Computed values

Task: estimate the HSE06 result for the Y_{Sc}⁰ defect (site 1 of 3) in Y2Sc3InN6 (space group C2) (36 atoms per supercell).
Answer: theoretical maximum gap around the Fermi energy 1.767 eV and theoretical ε(lowest unoccupied) − ε(highest occupied) 1.767 eV

Q: What does HSE06 give for the Br_{I} defect (5-fold site) in Cs3LaI6 (space group P4_2/m) (on 1 of 24 sublattice sites)?
A: The theoretical maximum gap around the Fermi energy is 4.377 eV and the theoretical ε(lowest unoccupied) − ε(highest occupied) is 4.377 eV.

Task: estimate the TASK result for a neutral In vacancy (next to 1 Ga, 1 S and 2 Se) in In3GaSe2S2 (space group Cm) (24-atom cell).
Answer: theoretical maximum gap around the Fermi energy 1.845 eV and theoretical ε(lowest unoccupied) − ε(highest occupied) 0.000 eV

Q: What does HSE06 give for the Mo_{Ga} defect in alpha-silver gallate (space group R-3m) (on 1 of 7 sublattice sites)?
A: The theoretical maximum gap around the Fermi energy is 1.108 eV, the theoretical ε(lowest unoccupied) − ε(highest occupied) is 0.727 eV, the net μ_spin per cell is 3 μB and the largest local spin magnetic moment μ_spin is 2.515 μB.
When undoped AgGaO2 (3-layer polytype, R-3m) is measured, the band gap is 2.5 eV (powder, diffuse reflectance).

Q: What does HSE06 give for the Se_{Sn}⁰ defect (next to 3 S and 3 Se) in SnGe2SSe2 (space group P3m1) (36 atoms per supercell)?
A: The theoretical maximum gap around the Fermi energy is 0.448 eV and the theoretical ε(lowest unoccupied) − ε(highest occupied) is 0.052 eV.

Q: What does mTASK give for a neutral O vacancy in CaWO4 (space group C2/c) (24-atom cell)?
A: The theoretical maximum gap around the Fermi energy is 2.877 eV and the theoretical ε(lowest unoccupied) − ε(highest occupied) is 2.154 eV.

Q: What does PBEsol give for the Bi_{Cd} defect in Cu2CdGeS3Se (space group Cm) (on 1 of 4 sublattice sites)?
A: The theoretical maximum gap around the Fermi energy is 0.311 eV and the theoretical ε(lowest unoccupied) − ε(highest occupied) is 0.000 eV.

Q: What does HSE06 give for the V_{O}⁰ defect (site 2 of 4) in KLuW2O8 (KLuW) (space group C2/c) (24 atoms per supercell)?
A: The theoretical maximum gap around the Fermi energy is 2.639 eV, the theoretical ε(lowest unoccupied) − ε(highest occupied) is 1.667 eV, the net μ_spin per cell is 2 μB and the largest local spin magnetic moment μ_spin is 0.682 μB.

Task: estimate the rVV10 result for γ-GaSe (space group R3m).
Answer: theoretical maximum gap around the Fermi energy 0.307 eV and theoretical ε(lowest unoccupied) − ε(highest occupied) 0.307 eV
Experimentally, it has a band gap of 2.1 eV (Photoluminescence).

Task: estimate the PBEsol result for Li4WO5 (space group P-1).
Answer: theoretical maximum gap around the Fermi energy 3.558 eV and theoretical ε(lowest unoccupied) − ε(highest occupied) 3.558 eV
In experiments on Li4WO5 (P-1), the optical gap is 4.12 eV (powder, absorption onset in UV-Vis diffuse reflectance).

Task: estimate the PBEsol result for the Ga_{Al}⁰ defect (site 3 of 3) in Ga5Al3AsSb7 (space group Pmm2) (32 atoms per supercell).
Answer: theoretical maximum gap around the Fermi energy 0.206 eV and theoretical ε(lowest unoccupied) − ε(highest occupied) 0.206 eV

Task: estimate the HSE12s result for Hg substituting for Al (site 4 of 6) in ScAl3N4 (space group P3m1) (1 in 18).
Answer: theoretical maximum gap around the Fermi energy 2.486 eV, theoretical ε(lowest unoccupied) − ε(highest occupied) 0.000 eV, net μ_spin per cell 1 μB and largest local spin magnetic moment μ_spin 0.229 μB

Q: What does r²SCAN give for Si substituting for O (next to 4 Gd) in Gd2Sn2O7 (space group Fd-3m) (1 in 28)?
A: The theoretical maximum gap around the Fermi energy is 0.911 eV and the theoretical ε(lowest unoccupied) − ε(highest occupied) is 0.620 eV.
Experiment gives undoped Gd2Sn2O7 (Fd-3m) a band gap of 4.9 eV (experimental value quoted from Pei et al.).

Q: What does HSE06+D3(BJ) give for the Si_{Ga} defect in GaPSe4 (space group P-42c) (on 1 of 4 sublattice sites)?
A: The theoretical maximum gap around the Fermi energy is 2.058 eV and the theoretical ε(lowest unoccupied) − ε(highest occupied) is 0.000 eV.

Q: What does optB88-vdW give for a neutral N vacancy (site 8 of 8) in Sc2In3Ga3N8 (space group Cm) (32-atom cell)?
A: The theoretical maximum gap around the Fermi energy is 1.148 eV and the theoretical ε(lowest unoccupied) − ε(highest occupied) is 0.000 eV.

Q: What does HSE06 give for the Te_{Ag} defect in delafossite silver indium oxide (space group R-3m) (doped with 14.3% tellurium) (remark: doubtful: the run may have ended in a false, metastable or unconverged electronic or spin state)?
A: The theoretical maximum gap around the Fermi energy is 0.408 eV and the theoretical ε(lowest unoccupied) − ε(highest occupied) is 0.000 eV.
When undoped AgInO2 (3-layer polytype, R-3m) is measured, the band gap is 2.05 eV (powder, diffuse reflectance).